Computed values

trigonal InBP2 [#164] by LDA => electronic DOS in a window of about ±0.2 eV centered on the Fermi energy 0.233 states/eV per atom
rhombohedral Sn2Si3C4Ge [#160], (0001) plane strained biaxially by +0.5% by PBEsol => unit cell dimension a 3.434 Å, length of lattice vector c 42.62 Å, density 5.063 g/cc, mean NN distance 1.997 Å, distance from germanium to the closest atom in its first coordination shell 2.264 Å, distance from germanium to the furthest atom in its first coordination sphere 2.264 Å
rock salt strontium selenide by GLLB-SC => calculated lowest direct bandgap 4.846 eV [experiment: smallest direct gap 4.47 eV (NaCl type, single crystal, 2 K, direct gap at X point)]
cubic potassium silicofluoride, -1.6% strain applied along the [001] axis by HSE06@PBE => calculated lowest direct bandgap 9.465 eV [experiment: unstrained K2SiF6 (Fm-3m): optical gap 9.6 eV (powder, 7.3 K, exciton peak in synchrotron VUV luminescence excitation spectrum)]
Pt (platinum) by r2SCAN => electronic DOS in a window of about ±0.2 eV centered on the Fermi energy 1.765 states/eV per atom, average Fermi velocity 4.276 10⁵ m/s, modulus of rigidity (Hill average) 54.65 GPa, modulus of elasticity (Hill average) 153.7 GPa, stiffness matrix element C11 332.6 GPa, stiffness matrix element C12 244.0 GPa [experiment: shear modulus 61 GPa (fcc, commercial purity), Young's modulus 168 GPa (293 K), C11 347 GPa (fcc), C12 250.7 GPa (fcc, 298 K)]
monoclinic In4Ag6AuNi [#8] by PBEsol => electronic DOS in a window of about ±0.4 eV centered on the Fermi energy 0.350 states/eV per atom
GeSb2S4, freestanding sheet by HSE06 (remark: doubtful) => electron affinity 5.52 eV
cubic Cs3As (caesium arsenide) [#225], at p = 2 GPa by MACE-MPA-0+D3(BJ) (machine-learned potential) => cell volume per atom 37.4 Å³/atom [experiment: Cs3As (P63cm) at ambient pressure: volume 46.77 Å³/atom (293 K, diffraction)]
hexagonal GaN (gallium(III) nitride) [#194], at p = 1.5 GPa by LDA => directional harmonic mean hole mass ⟨1/mh*⟩⁻¹ 1.502 mₑ [experiment: GaN (P63mc) at ambient pressure: hole mass 0.6 m_e (300 K)]
tetragonal TiSr2N2Br2 [#139], at p = 5 GPa by PBE => cell volume per atom 18.8 Å³/atom
tetragonal TiVCN [#123] by LDA => Debye temperature from elastic constants 985.7 K
orthorhombic In3PAsSb [#44], (001) plane strained biaxially by -0.75% by PBE => cell volume per atom 30.2 Å³/atom
ZrTi2N3 [P-3m1], at 5 GPa by PET-OMat-S (machine-learned potential) => lowest zone-center optical phonon frequency (negative if imaginary) 151.6 1/cm
Cu6SeS5 [P3m1] by PET-OMat-S (machine-learned potential) => lowest zone-center optical phonon frequency (negative if imaginary) -28.63 1/cm
tetragonal Mn2Y2BaO7 [#139] by PBE+U => maximum local spin moment 3.960 μ_B
monoclinic Ge5S2Se3 [#12], at p = 1.5 GPa by HSE06@PBE (remark: doubtful: the step to a band edge, which was taken from another method's bands, may not hold here) => calculated bandgap 0.00 eV